{"formula": "PdCo2Si6", "sg": "P-3m1", "xc": "PET-OMat-S (machine-learned potential)", "shear modulus (Hill average) [GPa]": 46.07, "Young's modulus (Hill average) [GPa]": 124.6, "elastic constant C11 [GPa]": 206.9, "elastic constant C12 [GPa]": 109.1, "elastic constant C13 [GPa]": 113.7, "elastic constant C33 [GPa]": 179.7}
{"formula": "Hg2Th", "sg": "P6_3/mmc", "xc": "GGA-PBEsol", "volume [Å³ per atom]": 24.9, "experimental value": "volume 24.96 Å³/atom (diffraction)"}
{"formula": "Cd2Mg2TeSe3", "sg": "R3m", "xc": "GGA-PBE", "volume [Å³ per atom]": 30.7}
{"formula": "NaCsNbSe2", "sg": "P3m1", "xc": "DFT-LDA", "computed band gap [eV]": 0.00}
{"formula": "SrKCO3F", "sg": "P-6m2", "xc": "B3LYP", "computed band gap [eV]": 6.06, "experimental value": "optical gap 6.36 eV (single crystal, UV transmission cut-off wavelength)"}
{"formula": "InCuPd", "sg": "P3m1", "xc": "PET-OMat-S (machine-learned potential)", "volume [Å³ per atom]": 16.2}
{"formula": "NbN", "sg": "Fm-3m", "case": "at 12 GPa", "xc": "GGA-PBE", "volume [Å³ per atom]": 10.4, "experimental value": "NbN (Fm-3m) at ambient pressure: volume 10.57 Å³/atom (diffraction)"}
{"formula": "Cu3AgCo", "sg": "Imm2", "xc": "GGA-PBE", "net moment [μB per atom]": 0.33}
{"formula": "monoclinic gadolinium sesquioxide", "case": "(001) plane strained biaxially by -2.4%", "xc": "GGA-PBEsol", "net moment [μB per atom]": 2.80}
{"formula": "YCl3", "sg": "P63/m", "xc": "GW (G0W0@PBE)", "computed band gap [eV]": 6.12}
{"formula": "alpha-SnCN2H5I3", "sg": "Amm2", "case": "[010] axis strained uniaxially by +3%", "xc": "r²SCAN", "longest distance from Sn to its first shell of neighbours [Å]": 3.856, "mean transverse strain [%]": -0.013}
{"formula": "Zn2CdCaO4", "sg": "Amm2", "xc": "WC", "remark": "doubtful: it includes the strain energy of another functional's geometry", "energy of formation [eV per atom]": -1.81}
{"formula": "ordered Sn0.5Ge0.5F4", "case": "sheet", "xc": "HSEsol", "ionization potential [eV]": 12.48}
{"formula": "Cu3TaSe2S2", "sg": "Cmm2", "case": "+2% biaxial strain in the (001) plane, other dimensions held", "xc": "PET-MAD-S 1.6 (machine-learned potential)", "energy relative to the unstrained cell [meV/atom]": 5.139, "mean in-plane stress, positive in tension [GPa]": 1.818}
{"formula": "Sn2Ni8ZrBa", "sg": "Cmmm", "case": "[100] axis strained uniaxially by -2.25%", "xc": "GGA-PBEsol", "computed band gap [eV]": 0.00}
{"formula": "Ga5InN6", "sg": "Cm", "case": "(001) plane strained biaxially by +2%", "xc": "HSE06@PBE", "computed smallest direct gap [eV]": 2.031}
{"formula": "GaIn2Sb2As", "sg": "Imm2", "xc": "r²SCAN", "volume [Å³ per atom]": 30.5}
{"formula": "ordered Mg0.75Cd0.25O", "sg": "Pm-3m", "case": "(001) plane strained biaxially by -2%", "xc": "GGA-PBEsol", "remark": "without LO-TO splitting", "top optical phonon [cm⁻¹]": 624}
{"formula": "ZnHgSeTe", "sg": "R3m", "case": "[0001] axis strained uniaxially by -1%", "xc": "GGA-PBE", "volume [Å³ per atom]": 29.9}
{"formula": "GaS (gallium monosulfide)", "case": "sheet, lattice fixed to that of GaSe", "xc": "PBE+D3", "lowest optical phonon at the zone centre (negative if imaginary) [cm⁻¹]": 68.36}
{"formula": "GeBiSbSe4", "sg": "I-4m2", "xc": "GGA-PBEsol", "density [g/cm³]": 6.496, "mean distance to the nearest neighbour [Å]": 2.803, "lattice constant a [Å]": 5.703, "lattice constant c [Å]": 11.30, "mean distance from the Se site to its first shell of neighbours [Å]": 2.848}
{"formula": "HgCdSSe", "sg": "P3m1", "case": "[0001] axis strained uniaxially by -0.8%", "xc": "GGA-PBEsol", "energy relative to the unstrained cell [meV/atom]": 0.375, "uniaxial stress, positive in tension [GPa]": -0.497}
{"formula": "Al5InN4As2", "sg": "Cm", "xc": "DFT-LDA", "volume [Å³ per atom]": 14.3}
{"formula": "AlNbHfC", "sg": "P-6m2", "xc": "SevenNet-l3i5 (machine-learned potential)", "energy of formation [eV per atom]": -0.63}